Simulation summary

[GGA-PBEsol] PbCdSn₂TeSe₃ (#47): cell volume per atom = 27.0 Å³ per atom
[TM] Ga2CrTeO8 (Cmmm): cell volume per atom = 10.3 Å³ per atom
[r²SCAN+D4] La₃Mg₄Lu (#123): cell volume per atom = 29.6 Å³ per atom
[GGA-PBEsol] Zr₄PdSi₄ (#12): cell volume per atom = 16.9 Å³ per atom
[rVV10] In₃Te₄ (#166), +1.5% [0001] uniaxial strain: cell volume per atom = 32.7 Å³ per atom
[GGA-PBEsol] Ti4GaSn (P-6m2), +1% biaxial strain in the (0001) plane: cell volume per atom = 16.9 Å³ per atom
[r²SCAN] YGeTaO₆ (#102): cell volume per atom = 11.8 Å³ per atom
[r²SCAN] paratellurite (TeO₂), -1% [001] uniaxial strain: cell volume per atom = 14.8 Å³ per atom [measured: unstrained TeO2 (P41212): volume 14.70 Å³/atom (diffraction)]